Simulation summary

Q: What does DFT-PBEsol give for RbNaMgO2 [C2/c] (at 10 GPa) (remark: without LO-TO splitting)?
A: The highest Γ-point phonon frequency is 664 cm-1.

Task: estimate the DFT-r2SCAN result for β-SiC (remark: without LO-TO splitting).
Answer: highest Γ-point phonon frequency 798 cm-1
Experimentally, it has a highest zone-centre phonon of 797.5 cm⁻¹ (3C (zinc blende), 292 K, FTIR reflectance).

Task: estimate the EAM (force field) result for Ti₂W [I4/mmm] (remark: without LO-TO splitting).
Answer: highest Γ-point phonon frequency 277 cm-1

Q: What does PET-OMAD-S (machine-learned potential) give for LaY₃Sb₂Se₂ [Pm] (biaxial ε∥ = -1%, (100) plane) (remark: without LO-TO splitting)?
A: The highest Γ-point phonon frequency is 191 cm-1.

Task: estimate the DFT-r2SCAN result for YVO4 [I41/amd] (+4.5% shear strain between [001] and [100]) (remark: without LO-TO splitting).
Answer: highest Γ-point phonon frequency 918 cm-1
When unstrained YVO4 (I41/amd) is measured, the highest zone-centre phonon is 891.1 cm⁻¹ (Raman).

Task: estimate the PET-OMat-S+D3(BJ) (machine-learned potential) result for wurtzite CdS [P63mc] (+2.25% shear strain between [0001] and [1-100]) (remark: without LO-TO splitting).
Answer: highest Γ-point phonon frequency 297 cm-1
As measured, CdS (F-43m) has a highest zone-centre phonon of 246 cm⁻¹ (film, 4.1 nm, 100 K, in situ resonant Raman).

Task: estimate the DFT-r2SCAN result for ZnInAlO₄ [Imma] (remark: without LO-TO splitting).
Answer: highest Γ-point phonon frequency 670 cm-1

Q: What does DFT-HSE06 give for rhombohedral Sb [R-3m] (remark: without LO-TO splitting)?
A: The highest Γ-point phonon frequency is 167 cm-1.
In the lab, it shows a highest zone-centre phonon of 155.8 cm⁻¹ (single crystal, 7 K, femtosecond pump-probe reflectivity).